DFT results

crystal  space group  measured  method  bulk elastic modulus [GPa]
Sr2Pt2Si  C2/c  -  DFT (r2SCAN)  73
W₂Si  I4/mcm  -  DFT (r2SCAN)  299
Y₂NiPdO₆  P2₁/c  -  r2SCAN+U  187
BaSr₁₁Al₄O₁₆F₄  P422  -  DFT (r2SCAN)  100
MnFe₄SiB₂  I4/mcm  -  DFT (r2SCAN)  207
Mg2B  R-3m  -  DFT (r2SCAN)  69
Mg₃Pd₄Au  Pmmm  -  DFT (r2SCAN)  122
CsI4  P21/c  -  r2SCAN+rVV10  12
Y₂InTe₄  Fd3̄m  -  r2SCAN+rVV10  38
Y2Pt6Al  C2/m  -  DFT (r2SCAN)  168
FeVO₄  P1̄  FeVO4 (P2/c): bulk modulus = 174 GPa (high-pressure powder XRD)  r2SCAN+U+rVV10  93
SrAg₂GeSe₂S₂  C2  -  DFT (r2SCAN)  42
HfPd₄Al₅  P4/mmm  -  DFT (r2SCAN)  156
Zn₂InSiAs₄  I4̄2m  -  DFT (r2SCAN)  68
RbTbS₂  R3̄m  -  r2SCAN+rVV10  49
Zn(H2PO2)2  Pmma  -  r2SCAN+rVV10  33